Task: estimate the PBE+D3(BJ) result for W4S7Se (space group Pm) ((001) in-plane biaxial strain of -2.4%).
Answer: atomic volume 17 A^3/atom

Experiment gives SrTiO3 (Pm-3m) a volume of 11.85 Å³/atom (diffraction).
Q: What does PET-OMat-S (machine-learned potential) give for cubic SrTiO3 (space group Pm-3m)?
A: The atomic volume is 12 A^3/atom.

Task: estimate the PET-OMat-S (machine-learned potential) result for Sr2CdFeO4 (space group I4/mmm).
Answer: atomic volume 15 A^3/atom

Q: What does PET-MAD-S 1.6 (machine-learned potential) give for Mo5Ge3 (space group I4/mcm) ((001) in-plane biaxial strain of +0.8%)?
A: The atomic volume is 15 A^3/atom.

Q: What does PBEsol give for Ca3NCl3 (space group Pm-3m) (pressure: 2 GPa)?
A: The atomic volume is 21 A^3/atom.

Task: estimate the MACE-MPA-0 (machine-learned potential) result for ScZnAlC2 (space group P-4m2).
Answer: atomic volume 14 A^3/atom

Task: estimate the PBE result for Au2In3Sb (space group R3m) (-1.5% biaxial strain in the (0001) plane).
Answer: atomic volume 26 A^3/atom

Measurements on SrZrO3 (Pnma) find a volume of 13.79 Å³/atom (diffraction).
Q: What does MACE-MPA-0+D3(BJ) (machine-learned potential) give for cubic SrZrO3?
A: The atomic volume is 15 A^3/atom.

In experiments on unstrained BaNiS2 (P4/nmm), the volume is 21.82 Å³/atom (diffraction).
Q: What does vdW-DF2 give for BaNiS2 (space group P4/nmm) (uniaxially strained by -1% along [110])?
A: The atomic volume is 24 A^3/atom.

Task: estimate the PBE+D3(BJ) result for In2Ga6Se5S3 (space group P3m1) (uniaxially strained by -0.8% along [11-20]).
Answer: atomic volume 24 A^3/atom

Q: What does MACE-MPA-0 (machine-learned potential) give for TiWSi4 (space group Amm2) (uniaxially strained by -3.6% along [001]) (remark: doubtful: it relaxed to a cell whose proportions differ from the given one's by over 8%)?
A: The atomic volume is 13 A^3/atom.

Task: estimate the AM05 result for SnGe2Se3 (space group P-3m1) ((0001) in-plane biaxial strain of +3%).
Answer: atomic volume 24 A^3/atom